Simulation summary

Within DFT-r2SCAN, orthorhombic MgSiN2 is found to have a total (electronic + ionic) dielectric constant of 8. In the lab, MgSiN2 (Pna21) shows a static permittivity of 9.5 (powder). rhombohedral Na2LiAlF6 (space group R3) was studied in r2SCAN+rVV10, where its total (electronic + ionic) dielectric constant equals 5. orthorhombic Tl2CdSe2 (space group Ibam) was studied in r2SCAN+rVV10, where its total (electronic + ionic) dielectric constant equals 25. TeO2 (space group Pnma) was studied in r2SCAN+rVV10, where its total (electronic + ionic) dielectric constant equals 77. As measured, TeO2 (P41212) has a static permittivity of 23.4 (single crystal, 298 K).